Simulation summary

## 2H delafossite silver aluminium oxide
DD-RSH-CAM results
calculated band gap: 3.50 eV
experimental value: AgAlO2 (Pna21): optical gap 2.95 eV (at an unstated temperature, on a powder)

## C$_{6}$H$_{17}$SbN$_{2}$O$_{5}$ (No. 2)
HSE06+D3 results
calculated band gap: 4.22 eV

## zinc silicon diarsenide (ZnSiAs$_{2}$) (No. 122), at the lattice parameters of SnSiAs$_{2}$
WC results
calculated band gap: 0.00 eV
experimental value: unstrained ZnSiAs2 (I-42d): band gap 1.75 eV

## Ba$_{3}$Se$_{4}$Zn (No. 167), uniaxial strain ∥ [0001]: +1.6%, transverse dimensions constant
PBEsol results
calculated band gap: 1.66 eV

## AsK$_{3}$P$_{2}$ (No. 15), uniaxially strained by +1.6% along [100]
PBEsol results
calculated band gap: 0.63 eV

## AsCsNa$_{2}$O$_{4}$ (No. 121)
PBEsol results
calculated band gap: 3.34 eV

## ReCu2Zn (P4/mmm)
HSE06 results
calculated band gap: 0.00 eV

## BeCdSnSiP4 (I-4, No. 82)
TASK results
calculated band gap: 1.30 eV

## V2Sn3Se10 (P-3m1), at 2 GPa
HSE06+D3(BJ) results
calculated band gap: 0.00 eV

## Ir$_{6}$ScV (No. 123), [100]–[001] shear strain: +1.5%
r²SCAN results
calculated band gap: 0.00 eV

## AsGa$_{6}$P$_{5}$ (No. 21)
HSE06 results
calculated band gap: 2.16 eV

## ordered Mg$_{0.5}$Zn$_{0.5}$O (No. 122), (001)-plane biaxial strain: +1.5%, cell clamped out of plane
GW (G0W0@PBE) results
calculated band gap: 3.64 eV
experimental value: Mg0.5Zn0.5O (alloy): band gap 4.5 eV (film)